We ran r2SCAN on Al3B5N5Sb3 in P3m1 and found that its theoretical band gap is 0.00 eV.
We ran LDA on tetragonal MgIr2Ga2 in No. 127 (at 3 GPa) and found that its theoretical band gap is 0.00 eV.
When monoclinic Y2C3N6 in No. 12 (-1.2% biaxial strain in the (001) plane) is calculated with SCAN, the theoretical band gap is 2.72 eV.
We ran HSE06 on tetragonal ordered W1.5Mo1.5Ni in No. 99 and found that its bulk modulus is 280 GPa.
When monoclinic Ca2CoNi3 in No. 12 (+1.2% uniaxial strain along [010]) is calculated with PBEsol, the net moment is 0.00 μB per atom.
When tetragonal Sr2Zn4Ga3Sn in No. 115 (at 2 GPa) is calculated with LDA, the density of states within about 0.2 eV of the Fermi level is 0.343 states/eV per atom.
When triclinic C9H5N in No. 2 (+0.75% biaxial strain in the (001) plane) is calculated with r²SCAN+rVV10 (remark: doubtful: the cell isn't fully relaxed), the mean electron mass is 2.02 electron masses.
We ran PBEsol on trigonal Zr3IrCo2 in No. 164 and found that its density of states within about 0.4 eV of the Fermi level is 0.971 states/eV per atom, its spin polarisation near the Fermi level is -4.70 % and its largest spin moment on one atom is 1.049 μB.
We ran r²SCAN+D3(BJ) on Br in Fmmm and found that its volume is 34.9 Å³ per atom. In experiments on Br (Cmce), the volume is 33.99 Å³/atom (250 K, diffraction).
We ran SevenNet-0 (machine-learned potential) on triclinic SrCaZn4Al4N8 in No. 1 (remark: without LO-TO splitting) and found that its top optical phonon is 678 cm⁻¹.
When tetragonal Ca2AuCu4As3 in No. 115 (+2.4% biaxial strain in the (001) plane) is calculated with PET-OMAD-S (machine-learned potential), the energy relative to the unstrained cell is 5.091 meV/atom and the mean in-plane stress, positive in tension is 1.843 GPa.
We ran HSE06 on hexagonal Pt2PbGa2 in No. 194 and found that its energy of formation is -0.58 eV per atom.